Calculated properties

Formula & Symmetry & System & Functional & Result & measured \\
\hline
lead zirconate & Cmcm & +2.4% uniaxial strain along [100] & r2SCAN & E_strained − E_unstrained 5.505 meV atom⁻¹; uniaxial stress σ (positive in tension) 5.294 GPa & - \\
sodium bismuthide & P63/mmc & on the lattice of Na3Sb & PBE & computed band-gap energy 0.00 eV & Na3Bi (P63/mmc): band gap = 0.3 eV (film, 2 layers, 5 K, scanning tunnelling spectroscopy) \\
Ge4SSe3 & Cc & - & r2SCAN+rVV10 & calculated density 5.068 g cm⁻³; mean nearest-neighbour (NN) spacing 2.507 Å; a-axis length 7.517 Å; unit-cell edge length b 21.73 Å; length of lattice vector c 5.853 Å; β (conventional cell) 129.9 ° & - \\
wurtzite aluminum nitride & - & - & PBEsol & lowest optical phonon frequency at Γ (imaginary shown as negative) 234.4 cm-1; average electronic part of the relative permittivity 4.581; mean long-wavelength refractive index 2.140; optical birefringence (extraordinary minus ordinary) 0.053 & electronic permittivity = 4.6, refractive index = 2.25 (wurtzite, at 400 nm) \\
indium oxide & C2/m & - & PBEsol & volume per atom 13.5 Å3/atom & In2O3 (R-3c): volume = 12.61 Å³/atom (diffraction) \\
AgInW2O8 & P2 & - & PBEsol & computed smallest valence-to-conduction band gap at the same k-point 1.328 eV & AgInW2O8 (P2/c): band gap = 3.12 eV (nanostructure, UV-vis diffuse reflectance) \\
La3O6Sc & Cm & - & r2SCAN+rVV10 & volume per atom 15.6 Å3/atom & - \\
C2N3Ti5 & I4/mmm & +1% biaxial strain in the (110) plane, other dimensions held & PBEsol & mean nearest-neighbour (NN) spacing 2.119 Å; shortest bond length from C to its first coordination sphere 2.119 Å; longest C–neighbour distance in the first coordination sphere 2.148 Å & - \\
β-quartz silica & - & -0.75% uniaxial strain along [1-100] & PBEsol & computed band-gap energy 5.53 eV & unstrained SiO2 (phase not stated): band gap = 8.8 eV (approximate value) \\
AlGaO3 & Cm & -1.6% biaxial strain in the (001) plane & PBE & volume per atom 10.1 Å3/atom & - \\
AgMg & R-3m & - & SevenNet-l3i5 (machine-learned potential) & E_f -0.12 eV per atom & AgMg (B2, Pm-3m): formation enthalpy = -37.6 kJ/mol \\
IGZO & R3m & +1% uniaxial strain along [11-20] & PBE+D3(BJ) & volume per atom 12.1 Å3/atom & - \\